DFT results

Within r2SCAN, CZTS (No. 82) (-4.5% [001] uniaxial strain) is found to have an energy relative to the unstrained cell of 6.494 meV/atom and a uniaxial stress, positive in tension of -2.214 GPa.
Ta₂Sn₂S₇Se (No. 156) was studied in rVV10, where its elastic constant C33 equals 42.08 GPa, its elastic constant C44 equals 11.19 GPa and its Poisson's ratio (Hill average) equals 0.256.
ZnCd2C3N6 (C2/m) (+2% biaxial strain in the (010) plane) was studied in LDA, where its theoretical smallest direct gap equals 2.218 eV.
Within GFN1-xTB (tight binding), w-boron nitride is found to have a theoretical band gap of 9.66 eV. Experimentally, BN (hexagonal, P63/mmc) has a band gap of 5.8 eV (298 K).
WCoPt (No. 44) was studied in optB88-vdW, where its theoretical band gap equals 0.00 eV.
Ir2Cd3 (P-3m1) (on the lattice of Ir2In3) was studied in r2SCAN, where its density of states within about 0.2 eV of the Fermi level equals 0.650 states/eV per atom.
Mg₂HgZn₅S₈ (No. 156) was studied in HISS, where its theoretical smallest direct gap equals 2.646 eV and its hole mass (harmonic mean over directions) equals 0.574 m_e.
SrPd2Sn2 (I4/mmm) was studied in r2SCAN, where its resistivity times mean free path, ρλ (along c) equals 13.59 10⁻¹⁶ Ω m².
MgZrFe₄ (No. 216) was studied in EAM (force field) (remark: without LO-TO splitting), where its highest zone-center phonon frequency equals 376 cm-1.
Zr3TaC2N2 (R-3m) (-1.5% biaxial strain in the (0001) plane) was studied in PET-OMat-S (machine-learned potential) (remark: without LO-TO splitting), where its highest zone-center phonon frequency equals 652 cm-1.
Within HSE06, hexagonal iron germanide (-2.4% [11̄00] uniaxial strain) is found to have a net magnetic moment of 1.34 μB/atom. As measured, unstrained FeGe (cubic B20, P213) has a saturation moment per atom of 0.5 μB.
Within HSE06, Ca₂IrInN (No. 123) is found to have a density of states within about 0.4 eV of the Fermi level of 0.396 states/eV per atom.